Within DFT-PBEsol, ScInS3 in P2/m is found to have a ΔEf of -0.95 eV per atom.
hexagonal ZrS in P63/mmc was studied in MS0, where its cell volume per atom equals 17.7 Å³ per atom. Measurements on ZrS (P4/nmm) find a volume of 19.88 Å³/atom (diffraction).
Within rVV10, monoclinic C2H4N2Se2 in P21/c (under 2 GPa) is found to have a hole effective mass (harmonic mean over directions) of 1.676 m_0.
trigonal GaFe2 in P-3m1 was studied in PET-OMat-S (machine-learned potential), where its G_VRH equals 56.62 GPa, its aggregate Young's modulus Y (VRH) equals 148.6 GPa, its single-crystal elastic constant C11 equals 263.8 GPa, its single-crystal elastic constant C12 equals 91.99 GPa, its single-crystal elastic constant C13 equals 48.23 GPa and its single-crystal elastic constant C33 equals 282.3 GPa.
hcp Li was studied in MACE-MPA-0 (machine-learned potential), where its cell volume per atom equals 20.0 Å³ per atom. Experimentally, Li (P63/mmc) has a volume of 21.34 Å³/atom (78 K, diffraction).
trigonal Ga7InTe2Se6 in P3m1 ((0001) biaxial strain, ε = +0.8%) was studied in HSE06+D3, where its computed energy band gap equals 0.84 eV.
Within DFT (LDA), tetragonal Zn4Li10O9 in P42/nmc ((001) biaxial strain, ε = +1.5%) is found to have a computed minimum direct band gap of 2.373 eV.
Within WC, cubic AlCo2Ge in Fm-3m is found to have a ΔEf of -0.39 eV per atom.
Within DFT-PBEsol, scheelite-type NaO4I in I41/a (+1% biaxial strain in the (001) plane) is found to have a lowest zone-center optical phonon frequency (negative if imaginary) of 89.15 1/cm, a relative permittivity εr (electronic contribution, averaged over directions) of 3.317 and a long-wavelength refractive index n∞ averaged over polarisation directions of 1.821. When unstrained NaO4I (H0_4, tetragonal, I41/a) is measured, the refractive index is 1.705 (at 589 nm, in the basal plane).
Within PBEsol+DMFT, tetragonal BiCoRh2 in I4/mmm is found to have a largest local d moment surviving at long times in the paramagnet of 1.620 μB and a largest instantaneous d-electron local moment of 1.865 μB.
ZnNbF6 in Fm-3m (-0.5% biaxial strain in the (001) plane) was studied in TM, where its computed energy band gap equals 0.00 eV.
orthorhombic SnHg2Cu4GeSe8 in Amm2 was studied in MACE-MPA-0 (machine-learned potential), where its cell volume per atom equals 24.8 Å³ per atom.
Within HLE16, monoclinic C14H8Se2 in P21/c (under 3 GPa) is found to have a computed minimum direct band gap of 2.433 eV.
Within DFT-PBEsol, cubic YSi2 in Fm-3m is found to have a cell volume per atom of 23.0 Å³ per atom. Experimentally, YSi2 (P6/mmm) has a volume of 17.71 Å³/atom (diffraction).
Within DFT-PBEsol, tetragonal CoFe3Mn in I4mm (in the unit cell of MnFe3Pt) is found to have a mean NN distance of 2.486 Å and an average distance from the Co site to its 14 nearest neighbors of 2.684 Å.
Within DD-r²SCANH, C10H8 in P21/c is found to have a computed energy band gap of 5.15 eV. Experiment gives it an optical gap of 3.9 eV (lowest singlet exciton).
Within DFT-r2SCAN, orthorhombic PtFeTa3 in Cmme (in the unit cell of Ta3FeNi) is found to have a net spin moment of 0.38 Bohr magnetons per atom.
VPt in P4/mmm was studied in DFT-r2SCAN, where its ΔEf equals -0.62 eV per atom.
Within r²SCAN+D3(BJ), monoclinic C3H9ClSi in P21/m (under 4 GPa) is found to have a hole effective mass (harmonic mean over directions) of 1.427 m_0.
orthorhombic PtCs2Sb2 in Cmcm was studied in MACE-MPA-0 (machine-learned potential), where its cell volume per atom equals 41.1 Å³ per atom.
Within DFT-r2SCAN, TaW3C2N2 in Cm (+0.8% uniaxial strain along [001]) is found to have a cell volume per atom of 10.5 Å³ per atom.
monoclinic Sn4Mg3GeO8 in Pm (under 4.5 GPa) was studied in rev-vdW-DF2, where its maximum first-shell bond length around magnesium equals 2.128 Å and its volume change equals -8.196 %.
monoclinic HgAgKS2 in C2/m ((010) biaxial strain, ε = -3%) was studied in DFT-PBEsol, where its strain-induced change in total energy equals 6.051 meV per atom and its average in-plane normal stress (+ tensile, − compressive) equals -1.264 GPa.
orthorhombic AlCu6Ti5 in Immm was studied in DFT-PBEsol, where its cell volume per atom equals 13.8 Å³ per atom.
CrNbO3 in R-3c was studied in PET-OMat-S (machine-learned potential), where its cell volume per atom equals 12.1 Å³ per atom.
rhombohedral In4ZnP4Se in R3m ((0001) biaxial strain, ε = +1.6%) was studied in DFT-r2SCAN, where its hole effective mass (harmonic mean over directions) equals 0.193 m_0, its strain-induced change in total energy equals 5.486 meV per atom and its average in-plane normal stress (+ tensile, − compressive) equals 2.167 GPa.
Within DFT-HSE06, spinel Ga2CdO4 (under 4 GPa) is found to have a cell length a of 8.573 Å, a density of 6.660 g/cm3, a mean NN distance of 2.018 Å and an average distance from the Ga site to its 6 nearest neighbors of 2.001 Å. When Ga2CdO4 (Fd-3m) at ambient pressure is measured, a = 8.59 Å (powder, diffraction). When Ga2CdO4 (spinel, Fd-3m) at ambient pressure is measured, the density is 6.62 g/cm³ (X-ray density).
trigonal LaCaNaBr6 in P3 was studied in HSE03, where its computed minimum direct band gap equals 4.856 eV.
rhombohedral GeBi2Se4 in R-3m ((0001) biaxial strain, ε = +1.6%) was studied in DFT-PBEsol, where its cell volume per atom equals 24.9 Å³ per atom.
Within DFT-r2SCAN, monoclinic GaInB2As4 in Cm (under 5 GPa) is found to have a maximum first-shell bond length around gallium of 2.469 Å and a volume change of -4.843 %.
monoclinic C5FeS5 in C2/c (under 2 GPa) was studied in rev-vdW-DF2 (remark: doubtful), where its average electron effective mass equals 4.08 m_0.
Within BLYP+D3, trigonal BiSF in P3m1 is found to have a cell volume per atom of 22.4 Å³ per atom.